Computed values

r2SCAN gives Ba<sub>2</sub>Ag<sub>2</sub>CuZnF<sub>14</sub> (space group C2/c) a volume per atom of 13.6 Å³/atom. r2SCAN+rVV10 gives Ba<sub>2</sub>LaAlS<sub>5</sub> (space group Cmc2<sub>1</sub>) a volume per atom of 27.2 Å³/atom. r2SCAN+rVV10 gives C<sub>24</sub>H<sub>14</sub>O (space group P2<sub>1</sub>) a volume per atom of 9.1 Å³/atom. r2SCAN+rVV10 gives C<sub>11</sub>H<sub>13</sub>BrN<sub>2</sub>O (space group P2<sub>1</sub>) a volume per atom of 9.6 Å³/atom. r2SCAN+rVV10 gives Fr2OsCl6 (space group Fm-3m) a volume per atom of 30.3 Å³/atom. r2SCAN+U gives CuFe<sub>5</sub>(PO<sub>4</sub>)<sub>6</sub> (space group R3) a volume per atom of 11.8 Å³/atom. r2SCAN gives Ti<sub>2</sub>RhIn (space group P4/mmm) a volume per atom of 17.0 Å³/atom. r2SCAN predicts that Y<sub>4</sub>Ga<sub>3</sub> (space group R-3) has a volume per atom of 24.2 Å³/atom. r2SCAN gives TaPtCu<sub>4</sub> (space group F-43m) a volume per atom of 12.8 Å³/atom. r2SCAN predicts that HfPd<sub>2</sub>Zn (space group Fm-3m) has a volume per atom of 16.0 Å³/atom. r2SCAN gives Hf<sub>4</sub>Ru<sub>5</sub>In (space group P4/mmm) a volume per atom of 16.8 Å³/atom. r2SCAN+U gives Li<sub>2</sub>FeV(PO<sub>4</sub>)<sub>2</sub> (space group P2<sub>1</sub>/m) a volume per atom of 10.4 Å³/atom. r2SCAN+U gives Sr<sub>3</sub>MnHf<sub>2</sub>O<sub>9</sub> (space group P-3m1) a volume per atom of 12.8 Å³/atom. r2SCAN+U gives NaCeNiF<sub>6</sub> (space group P-31c) a volume per atom of 14.2 Å³/atom. r2SCAN+rVV10 predicts that Rb<sub>2</sub>LiRuBr<sub>6</sub> (space group C2/m) has a volume per atom of 28.9 Å³/atom. r2SCAN predicts that CuMgInF<sub>6</sub> (space group P4<sub>2</sub>nm) has a volume per atom of 12.7 Å³/atom. r2SCAN predicts that Ca<sub>2</sub>Ir<sub>3</sub>CuSi<sub>4</sub> (space group P-4m2) has a volume per atom of 16.7 Å³/atom. r2SCAN+rVV10 predicts that CsBePaSe4 (space group P21/m) has a volume per atom of 27.7 Å³/atom. r2SCAN predicts that CoIr<sub>5</sub>Al<sub>4</sub> (space group P4/mmm) has a volume per atom of 13.3 Å³/atom. r2SCAN predicts that SrIr2GaGe (space group P4/nmm) has a volume per atom of 18.8 Å³/atom. r2SCAN gives BaAg<sub>2</sub>SiO<sub>4</sub> (space group I222) a volume per atom of 14.7 Å³/atom. r2SCAN gives Tl<sub>2</sub>PbCu(NO<sub>2</sub>)<sub>6</sub> (space group Fmmm) a volume per atom of 13.9 Å³/atom. Measurements on Tl2PbCu(NO2)6 (Fm-3) find a volume of 14.06 Å³/atom (diffraction). r2SCAN gives Mo<sub>2</sub>Ni<sub>3</sub>Pt<sub>3</sub> (space group Immm) a volume per atom of 13.6 Å³/atom. r2SCAN+U+rVV10 predicts that Cr3TeI6Cl (space group P3m1) has a volume per atom of 31.1 Å³/atom.